HI₃O₈ in P2₁/c / r²SCAN+rVV10 / single-crystal elastic constant C46: 0.5 GPa
Rh2S2IBr in Cm / r²SCAN+rVV10 shifted to the HSE06 gap / n(589 nm) at 17° from the a axis: 3.57 / n (λ = 589 nm, E at 12° to c): 4.17 / RI at 589 nm (along b): 4.66
CrTiO₄ in P2₁/c / r²SCAN+U / single-crystal elastic constant C44: 157 GPa / single-crystal elastic constant C55: 106 GPa / single-crystal elastic constant C66: 206 GPa / single-crystal elastic constant C15: 36.4 GPa / single-crystal elastic constant C25: -16.8 GPa / single-crystal elastic constant C35: 21.4 GPa
NaCu(SO₄)F in C2/c / r²SCAN+U / EFG Vzz (F): 11.6 ×10²¹ V/m² / EFG asymmetry parameter η at the F site: 0.51
NiSb3 in Im-3 / r2SCAN (remark: metallic, and in good metals electrons carry most of the heat) / electronic thermal conductivity κe at 300 K estimated using the Wiedemann-Franz law: 22 W/m·K / ratio of bulk to shear moduli (K/G): 2.06 / compressional wave velocity: 4.25 km/s / transverse sound velocity: 2.30 km/s / Debye-averaged speed of sound: 2.57 km/s / θD: 265 K / glass limit of κ_lat: 0.59 W/m·K
PuSe₂I₂ in P1̄ / r²SCAN+rVV10 / avg. Bader vol. (Pu): 20.1 Å³ / avg. Bader vol. (Se): 31.6 Å³ / avg. Bader vol. (I): 45.5 Å³
Pt₄Cu₃Sb in I4/mmm / r2SCAN / small-sphere absorption in water over the 400–700 nm range: 16 μm²/μm³ / small-sphere absorption in water over the 700–1350 nm range: 5.4 μm²/μm³
nickel(II) thiocyanate in C2/m / r²SCAN+rVV10 / band gap pressure coefficient: -27.0 meV/GPa / theoretical band-gap deformation potential dE_g/d ln V: 0.63 eV / theoretical change in the smallest direct energy gap per unit volumetric strain: 0.44 eV / logarithmic volume derivative of the magnetic moment: 0.04 / bulk modulus: 23.5 GPa [experimental value: bulk modulus 17 GPa (295 K, synchrotron powder XRD to 4 kbar)]